- wurtzite AlN [P63mc], -2.4% biaxial strain in the (0001) plane: LDA cell parameter a 3.020 angstrom, c-axis lattice parameter 5.024 angstrom, ρ 3.430 g/cc, average nearest-neighbor distance 1.854 angstrom, distance from aluminum to the closest atom in its first coordination shell 1.854 angstrom, longest Al bond length in the first coordination shell 1.882 angstrom [experiment: unstrained AlN (wurtzite, P63mc): a = 3.112, c = 4.982 Å, density 3.26 g/cm³ (300 K)]
- ordered Ta0.5Nb0.5Si0.75Ge0.25 [Pm], (001) plane strained biaxially by +0.75%: PET-OMat-S (machine-learned potential) volume 16.5 Å^3/atom
- NaLaZr2O6 [Imm2]: SevenNet-0 (machine-learned potential) volume 13.9 Å^3/atom
- In3Ga4AlN8 [Pm]: PET-OMat-S (machine-learned potential) formation energy per atom -0.38 eV atom⁻¹
- HgO [P3221]: revPBE+D3(BJ) total energy with respect to the Pnma structure 1.06 meV atom⁻¹
- HIV [P6_3/mmc], under an applied pressure of 4 GPa: LDA net magnetization 1.00 μ_B/atom
- alpha-FeHO2: PBEsol+U calculated VBM–CBM gap 1.92 eV
- ordered ZnS0.5Se0.5 [Pmn2_1], +1.6% (010) biaxial strain, out-of-plane dimension fixed: r²SCAN average nearest-neighbor distance 2.385 angstrom, distance from zinc to the closest atom in its first coordination shell 2.350 angstrom, longest Zn bond length in the first coordination shell 2.471 angstrom
- CoCuNb2Sn2 [P3m1], uniaxial strain ∥ [1-100]: +3%: GGA-PBEsol average Poisson strain -1.450 %
- N5NbTi4 [C2/m]: PET-OMAD-S (machine-learned potential) formation energy per atom -1.81 eV atom⁻¹
- K2MgH4 [I4/mmm], +2.4% biaxial strain in the (001) plane: PBE0@PBE calculated smallest direct gap 5.666 eV
- GaKO2 [P4/mmm]: rev-vdW-DF2 volume 14.9 Å^3/atom [experiment: GaKO2 (Pbca): volume 15.07 Å³/atom (diffraction)]